Simulation summary

C15 Al<sub>2</sub>Ca in Fd-3m, cubic by DFT-PBEsol -> Poisson's ratio (Voigt–Reuss–Hill average) 0.197, speed of sound (longitudinal, polycrystalline) 6.924 km s⁻¹, polycrystalline transverse sound velocity 4.253 km s⁻¹, Debye temperature from elastic constants 507.1 K
ordered Mg<sub>0.5</sub>Zn<sub>0.5</sub>Al<sub>2</sub>S<sub>4</sub> in F-43m, cubic by DFT-PBEsol -> Poisson's ratio (Voigt–Reuss–Hill average) 0.303, speed of sound (longitudinal, polycrystalline) 6.930 km s⁻¹, polycrystalline transverse sound velocity 3.681 km s⁻¹, Debye temperature from elastic constants 465.4 K
cubic perovskite PTO by DFT-PBE -> Poisson's ratio (Voigt–Reuss–Hill average) 0.276, speed of sound (longitudinal, polycrystalline) 6.043 km s⁻¹, polycrystalline transverse sound velocity 3.361 km s⁻¹, Debye temperature from elastic constants 480.3 K; vs observed: PbTiO3 (phase not stated): Poisson's ratio 0.2 (approximate, ceramic with PbTiO3 main phase); PbTiO3 (P4mm): Debye temperature 337 K (polycrystal, calorimetric, specific heat)
cubic perovskite TiSnO<sub>3</sub> by DFT (LDA) -> Poisson's ratio (Voigt–Reuss–Hill average) 0.293, speed of sound (longitudinal, polycrystalline) 7.396 km s⁻¹, polycrystalline transverse sound velocity 3.999 km s⁻¹, Debye temperature from elastic constants 587.0 K
rock-salt cadmium selenide by DFT-PBEsol -> Poisson's ratio (Voigt–Reuss–Hill average) 0.314, speed of sound (longitudinal, polycrystalline) 3.980 km s⁻¹, polycrystalline transverse sound velocity 2.073 km s⁻¹, Debye temperature from elastic constants 245.6 K; vs observed: CdSe (P63mc): Poisson's ratio 0.37, longitudinal speed of sound 3.86 km/s (300 K), transverse speed of sound 1.59 km/s, Debye temperature 181 K
MgCu2-type Al<sub>2</sub>Sr in Fd-3m, cubic by DFT (r2SCAN) -> Poisson's ratio (Voigt–Reuss–Hill average) 0.186, speed of sound (longitudinal, polycrystalline) 5.648 km s⁻¹, polycrystalline transverse sound velocity 3.509 km s⁻¹, Debye temperature from elastic constants 402.0 K
perovskite strontium molybdate(IV) in Pm-3m, cubic, using the BaMoO<sub>3</sub> cell parameters by DFT-PBEsol -> Poisson's ratio (Voigt–Reuss–Hill average) 0.304, speed of sound (longitudinal, polycrystalline) 6.679 km s⁻¹, polycrystalline transverse sound velocity 3.544 km s⁻¹, Debye temperature from elastic constants 502.7 K; vs observed: unstrained SrMoO3 (Pm-3m): Debye temperature 510 K (polycrystal, 89% dense, from elastic constants, ultrasonic pulse-echo sound speeds)
half-Heusler YPdSb in F-43m by DFT-PBEsol -> Poisson's ratio (Voigt–Reuss–Hill average) 0.289, speed of sound (longitudinal, polycrystalline) 4.643 km s⁻¹, polycrystalline transverse sound velocity 2.530 km s⁻¹, Debye temperature from elastic constants 295.5 K
CaSiO<sub>3</sub> (calcium metasilicate) in Pm-3m, cubic, using the PbSiO<sub>3</sub> cell parameters by DFT-PBE -> Poisson's ratio (Voigt–Reuss–Hill average) 0.186, speed of sound (longitudinal, polycrystalline) 8.414 km s⁻¹, polycrystalline transverse sound velocity 5.227 km s⁻¹, Debye temperature from elastic constants 782.8 K; vs observed: unstrained CaSiO3 (wollastonite, P-1): longitudinal speed of sound 7.48 km/s, transverse speed of sound 4.26 km/s, Debye temperature 594 K (from elastic constants)
ZnCuAs in F-43m, cubic by DFT-PBEsol -> Poisson's ratio (Voigt–Reuss–Hill average) 0.421, speed of sound (longitudinal, polycrystalline) 4.026 km s⁻¹, polycrystalline transverse sound velocity 1.487 km s⁻¹, Debye temperature from elastic constants 197.8 K
cubic Laves phase Al<sub>2</sub>Lu in Fd-3m, cubic by DFT (r2SCAN) -> Poisson's ratio (Voigt–Reuss–Hill average) 0.189, speed of sound (longitudinal, polycrystalline) 5.300 km s⁻¹, polycrystalline transverse sound velocity 3.284 km s⁻¹, Debye temperature from elastic constants 403.7 K; vs observed: Debye temperature 384 K (MgCu2 type, calorimetric, specific heat)
diamond-cubic Ge in Fd-3m by rSCAN -> Poisson's ratio (Voigt–Reuss–Hill average) 0.197, empirical-model Hv 8.246 GPa, speed of sound (longitudinal, polycrystalline) 5.254 km s⁻¹, polycrystalline transverse sound velocity 3.228 km s⁻¹, Debye temperature from elastic constants 372.9 K; vs observed: Poisson's ratio 0.28, Vickers hardness 7.5 GPa (single crystal, 300 K), longitudinal speed of sound 5400 m/s (low frequency), transverse speed of sound 3.207 km/s (cubic, 0 K), Debye temperature 366 K
HfRbCsI<sub>6</sub> in F-43m, cubic by DFT-PBEsol -> Poisson's ratio (Voigt–Reuss–Hill average) 0.277, speed of sound (longitudinal, polycrystalline) 1.938 km s⁻¹, polycrystalline transverse sound velocity 1.076 km s⁻¹, Debye temperature from elastic constants 102.7 K
antifluorite rubidium telluride in Fm-3m, cubic by DFT-PBE -> Poisson's ratio (Voigt–Reuss–Hill average) 0.293, speed of sound (longitudinal, polycrystalline) 2.456 km s⁻¹, polycrystalline transverse sound velocity 1.330 km s⁻¹, Debye temperature from elastic constants 117.6 K
TaCaO<sub>3</sub> in Pm-3m, cubic by DFT-PBEsol -> Poisson's ratio (Voigt–Reuss–Hill average) 0.369
NiZrF6 in Fm-3m by PBE+U -> Poisson's ratio (Voigt–Reuss–Hill average) 0.328, speed of sound (longitudinal, polycrystalline) 6.530 km s⁻¹, polycrystalline transverse sound velocity 3.303 km s⁻¹, Debye temperature from elastic constants 434.0 K
rock-salt HgTe in Fm-3m, started as P3121 by MACE-MPA-0 (machine-learned potential) -> Poisson's ratio (Voigt–Reuss–Hill average) 0.360, speed of sound (longitudinal, polycrystalline) 2.623 km s⁻¹, polycrystalline transverse sound velocity 1.228 km s⁻¹, Debye temperature from elastic constants 133.3 K; vs observed: HgTe (F-43m): Poisson's ratio 0.344 (isotropic average of measured elastic constants), longitudinal speed of sound 2.76 km/s (298 K), Debye temperature 138 K
HfOS (hafnium oxysulfide) in P2<sub>1</sub>3, cubic by optB88-vdW -> Poisson's ratio (Voigt–Reuss–Hill average) 0.322, speed of sound (longitudinal, polycrystalline) 5.285 km s⁻¹, polycrystalline transverse sound velocity 2.711 km s⁻¹, Debye temperature from elastic constants 363.4 K
B2 MnV by DFT (LDA) -> Poisson's ratio (Voigt–Reuss–Hill average) 0.300, speed of sound (longitudinal, polycrystalline) 7.602 km s⁻¹, polycrystalline transverse sound velocity 4.063 km s⁻¹, Debye temperature from elastic constants 605.4 K
half-Heusler PtScSb by DFT-PBE -> Poisson's ratio (Voigt–Reuss–Hill average) 0.294, speed of sound (longitudinal, polycrystalline) 4.478 km s⁻¹, polycrystalline transverse sound velocity 2.419 km s⁻¹, Debye temperature from elastic constants 287.9 K
antifluorite magnesium germanide by DFT (r2SCAN) -> Poisson's ratio (Voigt–Reuss–Hill average) 0.164, speed of sound (longitudinal, polycrystalline) 6.249 km s⁻¹, polycrystalline transverse sound velocity 3.962 km s⁻¹, Debye temperature from elastic constants 466.7 K; vs observed: Debye temperature 492 K (single crystal, from elastic constants)
ScAs (scandium arsenide) in Fm-3m, cubic, using the ScSb cell parameters by DFT-PBEsol -> Poisson's ratio (Voigt–Reuss–Hill average) 0.145, speed of sound (longitudinal, polycrystalline) 4.376 km s⁻¹, polycrystalline transverse sound velocity 2.819 km s⁻¹, Debye temperature from elastic constants 317.5 K
cubic gallium antimonide by PBEsol+D3(BJ) -> Poisson's ratio (Voigt–Reuss–Hill average) 0.259, empirical-model Hv 4.937 GPa, speed of sound (longitudinal, polycrystalline) 4.176 km s⁻¹, polycrystalline transverse sound velocity 2.383 km s⁻¹, Debye temperature from elastic constants 260.9 K; vs observed: Poisson's ratio 0.31 (zincblende), Knoop hardness 4.48 GPa (sphalerite, varies by 0.27 GPa with indenter orientation), longitudinal speed of sound 4.26 km/s (298 K), transverse speed of sound 2.52 km/s, Debye temperature 265 K (bulk value)
YPdBi (yttrium palladium bismuthide) in F-43m, cubic, using the YNiBi cell parameters by revPBE -> Poisson's ratio (Voigt–Reuss–Hill average) 0.323, speed of sound (longitudinal, polycrystalline) 4.371 km s⁻¹, polycrystalline transverse sound velocity 2.234 km s⁻¹, Debye temperature from elastic constants 261.4 K
rock-salt hafnium monocarbide by DFT-PBE -> Poisson's ratio (Voigt–Reuss–Hill average) 0.194, speed of sound (longitudinal, polycrystalline) 6.216 km s⁻¹, polycrystalline transverse sound velocity 3.829 km s⁻¹, Debye temperature from elastic constants 541.3 K; vs observed: Poisson's ratio 0.166 (polycrystal, 95% dense, 298 K), Debye temperature 549 K (calorimetric, per gram-atom basis, average or preferred value, low-temperature heat capacity)
Co<sub>3</sub>SrO<sub>4</sub> in Pm-3m, cubic by DFT-PBE -> Poisson's ratio (Voigt–Reuss–Hill average) 0.409, speed of sound (longitudinal, polycrystalline) 5.484 km s⁻¹, polycrystalline transverse sound velocity 2.147 km s⁻¹, Debye temperature from elastic constants 318.5 K
Heusler AlRu<sub>2</sub>Nb by DFT-PBE -> Poisson's ratio (Voigt–Reuss–Hill average) 0.281, speed of sound (longitudinal, polycrystalline) 6.552 km s⁻¹, polycrystalline transverse sound velocity 3.617 km s⁻¹, Debye temperature from elastic constants 489.0 K
Cu<sub>4</sub>YLi in F-43m, cubic by DFT (LDA) -> Poisson's ratio (Voigt–Reuss–Hill average) 0.344, speed of sound (longitudinal, polycrystalline) 4.981 km s⁻¹, polycrystalline transverse sound velocity 2.429 km s⁻¹, Debye temperature from elastic constants 337.6 K
cubic aluminium phosphide by DFT (LDA) -> Poisson's ratio (Voigt–Reuss–Hill average) 0.272, empirical-model Hv 7.112 GPa, speed of sound (longitudinal, polycrystalline) 7.936 km s⁻¹, polycrystalline transverse sound velocity 4.444 km s⁻¹, Debye temperature from elastic constants 541.0 K; vs observed: Vickers hardness 9.4 GPa (zincblende), Debye temperature 687 K (300 K)
cubic cesium manganese trifluoride in Pm-3m, cubic by DFT-PBE (remark: not the ground state) -> Poisson's ratio (Voigt–Reuss–Hill average) 0.301, speed of sound (longitudinal, polycrystalline) 4.449 km s⁻¹, polycrystalline transverse sound velocity 2.372 km s⁻¹, Debye temperature from elastic constants 307.7 K
B2 MgAu in Pm-3m, cubic by BLYP -> Poisson's ratio (Voigt–Reuss–Hill average) 0.319
rock-salt indium(III) phosphide by DFT-PBE -> Poisson's ratio (Voigt–Reuss–Hill average) 0.294, speed of sound (longitudinal, polycrystalline) 4.609 km s⁻¹, polycrystalline transverse sound velocity 2.491 km s⁻¹, Debye temperature from elastic constants 298.8 K; vs observed: InP (F-43m): longitudinal speed of sound 5.16 km/s, transverse speed of sound 3.08 km/s; InP (zincblende, F-43m): Poisson's ratio 0.37 (single crystal, 300 K, stress and strain within (111) plane, derived from measured elastic constants, ultrasound velocity), Debye temperature 420 K (273 K, calorimetric)